Computed values

According to DFT (PBEsol), a neutral missing I atom (VI) in a sheet of Li₄OI₂ (periodic cell with 28 atoms) (remark: doubtful) has an ionization energy of 2.80 eV.

At the DFT (PBEsol) level, a neutral missing O atom (VO) (next to 6 Mg) in magnesium zinc oxide Mg₂ZnO₃ (space group P-3m1, No. 164) (periodic cell with 24 atoms) shows a computed widest gap near the Fermi level of 1.051 eV and a computed gap between filled and empty levels of 1.041 eV.

At the DFT (PBEsol) level, a sheet of 6H-CdI2 (space group P-3m1) (2 layers) shows an ionization energy of 6.28 eV.

According to DFT (PBEsol), the W-Cu compound WCu₅ (space group P6₃22, No. 182) has a lowest optical phonon at the zone centre (negative if imaginary) of 50.24 cm⁻¹.

According to DFT (PBEsol), a neutral Sr vacancy in SrF2 (space group I4/mmm) (under -2.25% of biaxial strain in the (001) plane, 24-atom cell) has a net spin moment of the cell of 2 μB and a largest spin moment on one atom of 0.145 μB.

At the DFT (PBEsol) level, the (110) surface plane of Li-Al compound Li₉Al₄ (space group P-1, No. 2) (4.3 Å thick film) shows a density of states within about 0.2 eV of the Fermi level of 0.442 states/eV per atom.

According to PET-MAD-S 1.6 (machine-learned potential), the scandium indium aluminum nitride Sc₂In₂AlN₅ (space group Imm2, No. 44) has a lowest optical phonon at the zone centre (negative if imaginary) of -190.0 cm⁻¹.

At the TPSS level, a nanosheet of bismuth telluride (Bi₂Te₃) (space group R-3m, No. 166) (thickness 1 layer) shows a computed smallest direct gap of 1.374 eV. Experimentally, bulk Bi2Te3 (R-3m) has a smallest direct gap of 0.18 eV.

According to PBE0@PBE, the (11-20) surface of ferroelectric LiTaO3 (space group R3c) (10.4 Å film) has a computed band gap of 5.97 eV. Measurements on bulk LiTaO3 (R3c) find a band gap of 4.71 eV (UV absorption edge).

At the DFT (PBE) level, C substituting for P in Al4P2AsSb (space group P-42m) (1 in 8) shows a lattice constant a of 5.662 Å, a lattice constant c of 5.702 Å, a mean distance from the doped site to its 4 nearest neighbours of 2.019 Å and a change in volume per atom of -3.424 %.

According to PBE+D3(BJ), the (100) surface plane of tetragonal germania (11.1 Å thick film) has an ionization energy of 8.31 eV.

According to PET-MAD-S 1.6+D3(BJ) (machine-learned potential), substitutional As on the S site (AsS) (site 4 of 4) in tungsten molybdenum sulfide WMo₃S₈ (space group Pmm2, No. 25) (substitution level 1/16) has a substitution energy of 1.51 eV.

At the DFT-LDA level, a neutral missing Al atom (VAl) (site 5 of 5) in gallium aluminum nitride GaAl₅N₆ (space group Cm, No. 8) (periodic cell with 36 atoms) (remark: doubtful) shows a computed widest gap near the Fermi level of 3.196 eV.

According to optB88-vdW, a neutral S vacancy in WMoS2Se2 (space group P-6m2) (under -1.5% of biaxial strain in the (0001) plane (on the ordered crystal's own axes), 24-atom cell, from the pure elements) (remark: doubtful: it includes the strain energy of another functional's geometry) has a defect formation energy of 3.26 eV.

At the optB88-vdW level, a neutral Pt vacancy in BaPtSi3 (space group I4mm) (25-atom cell, from the pure elements) (remark: doubtful: it includes the strain energy of another functional's geometry) shows a defect formation energy of 3.25 eV.

At the DFT (PBEsol) level, the barium phosphide Ba₂P (space group R-3m, No. 166) shows a density of states within about 0.2 eV of the Fermi level of 0.669 states/eV per atom and a mean Fermi velocity of 2.873 10⁵ m/s.

According to rVV10, substitutional N on the C site (NC) (site 4 of 5) in germanium carbide (GeC) (space group P3m1, No. 156) (substitution level 1/20) (remark: doubtful: it includes the strain energy of another functional's geometry) has a substitution energy of 0.31 eV.

At the DFT (PBE) level, Ni₂CoSi₃Ge₃ (space group Imm2, No. 44) shows a density of 6.150 g/cm³, a mean distance to the nearest neighbour of 2.396 Å, a lattice constant a of 3.943 Å, a lattice constant b of 11.79 Å, a lattice constant c of 5.556 Å and a mean distance from Si to its 4 nearest neighbours of 2.409 Å.

According to DFT-LDA, HfTiZr2O8 (space group P-1) (remark: doubtful) has a mean electron mass of 0.93 m_e.

According to PBE+D3(BJ), a nanosheet of SbNbTe₄ (space group Pmn2₁, No. 31) (thickness 1 layer) has a density of states within about 0.2 eV of the Fermi level of 0.548 states/eV per atom.

According to RPBE, the (11-20) surface plane of tantalum niobium carbide TaNbC₂ (space group P-6m2, No. 187) (3.7 Å thick film) has a computed band gap of 0.00 eV.

At the vdW-DF-cx level, substitutional Ge on the As site (GeAs) in AlGaNAs (space group P3m1, No. 156) (substitution level 1/9) shows a density of states within about 0.4 eV of the Fermi level of 0.159 states/eV per atom.

At the r2SCAN meta-GGA level, a (111)-oriented film of Pt-Ni compound PtNi₃ (about 8 Å thick, with iron in place of the outermost platinum) shows a computed band gap of 0.00 eV.

At the DFT (PBE) level, the (11-20) surface plane of aluminum oxide (Al₂O₃) (space group R3m, No. 160) (7.5 Å thick film) shows an electron affinity of 3.27 eV. Measurements on Al2O3 (phase not stated) find an electron affinity of 1.35 eV.

At the SevenNet-0 (machine-learned potential) level, the barium lanthanum niobium oxide Ba₂LaNbO₆ (space group C2/m, No. 12) shows a volume of 16.7 Å³/atom. Experimentally, it has a volume of 15.61 Å³/atom (300 K, diffraction).

According to DFT (PBE), the (11-20) surface of InGaN2 (space group R3m) (5.1 Å film) has an ionization energy of 5.11 eV.

According to DFT-LDA, W₃ReS₄Se₄ (space group R3m, No. 160) (remark: doubtful) has a density of states within about 0.4 eV of the Fermi level of 0.289 states/eV per atom.

According to DFT (PBEsol), the (110) surface plane of B2 CuPd (10.5 Å thick film) has a mean distance to the nearest neighbour of 2.549 Å, a distance between the film's outermost nuclei of 8.339 Å and a shortest distance between two atoms of 2.538 Å.

According to DFT (PBE), the (11-20) surface plane of hafnium molybdenum nitride HfMoN₂ (space group P-6m2, No. 187) (7.3 Å thick film) has a mean distance to the nearest neighbour of 2.073 Å, a distance between the film's outermost nuclei of 6.179 Å and a shortest distance between two atoms of 2.007 Å.

At the DFT (PBE) level, the (11-20) surface of ScGaN2 (space group P3m1) (8.4 Å film) shows an ionization energy of 4.38 eV.

According to r2SCAN meta-GGA, the (100) surface of SnSiO4 (space group P-421m) (6.8 Å film) has a surface energy of 1.15 J/m2.

At the SevenNet-0 (machine-learned potential) level, the neutral N self-interstitial (Nᵢ) in hafnium zirconium chromium nitride HfZrCrN₃ (space group P3m1, No. 156) (36-site supercell, all Δμ = 0 relative to the elemental phases) shows a defect formation energy of 1.28 eV.